formula  space group  theory  V/N [Å^3/atom]  experimental value
ordered SrHf0.75Ti0.25O3  P-1  DFT (r2SCAN)  13.2  -
DyTaN2  Pnma  DFT (r2SCAN)  12.5  -
Sr2La2O5  Cmcm  DFT (r2SCAN)  17.5  -
Zn2TiO4  Imma  DFT (r2SCAN)  10.8  Zn2TiO4 (P4322): volume 10.81 Å³/atom (diffraction)
Sr3Ir2Sn2  Pbcm  r²SCAN+rVV10  26.6  -
Ra2MnZn2As2O2  I4/mmm  DFT (r2SCAN)  20.5  -
LaGaTe2  R-3m  DFT (r2SCAN)  34.8  -
L21 YAu2In  -  DFT (r2SCAN)  21.0  volume 20.47 Å³/atom (diffraction)
CaGeSe2  R-3m  r²SCAN+rVV10  24.2  -
cubic Laves phase GdRh2  -  DFT (r2SCAN)  17.7  -
MgHfB4  P6/mmm  DFT (r2SCAN)  9.8  -
Ba2Sr2As2O  I4/mmm  r²SCAN+rVV10  29.3  -
CaAl2O4  P63  DFT (r2SCAN)  12.8  CaAl2O4 (P21/c): volume 12.76 Å³/atom (diffraction)
TlSeS2  P1  r²SCAN+rVV10  28.1  -
Ni2Se  Cmcm  DFT (r2SCAN)  16.0  -
Ca2PtN2  I4/mmm  DFT (r2SCAN)  16.1  -
GeAs3S6  R3  rev-vdW-DF2  24.0  -
Hg3SbI2Cl  Pm  r²SCAN+rVV10  34.7  -
HfTi4Bi4  I4/m  DFT-PBEsol  22.8  -
Ba3Ru2O9  R-3c  DFT (r2SCAN)  14.4  -
Zn3BeTe4  P-43m  r²SCAN0  26.9  -
Sb3O3S  R-3  DFT (r2SCAN)  19.3  -
AlB2-type TaB2  P6/mmm  DFT-PBEsol  9.0  volume 8.98 Å³/atom (diffraction)
HfTi2C  Cmmm  DFT (r2SCAN)  15.6  -
GdCu6O8I  Fm-3m  r²SCAN+U  12.6  -
D019 Ni3Sn  -  DFT-PBEsol  12.4  volume 12.89 Å³/atom (diffraction)
Pr2Ni  C2/m  DFT (r2SCAN)  27.7  -
Ag2CdGeTe4  I-4  HSEsol  31.1  -
AgCuGeSe3  Cc  hybrid DFT (HSE06)  23.8  -
LiNbO3-type PbNiO3  -  DFT (r2SCAN)  11.7  -
Ac3Mg2Zn9  Immm  r²SCAN+rVV10  21.4  -
perovskite GdCrO3  -  DFT (r2SCAN)  11.2  volume 11.13 Å³/atom (diffraction)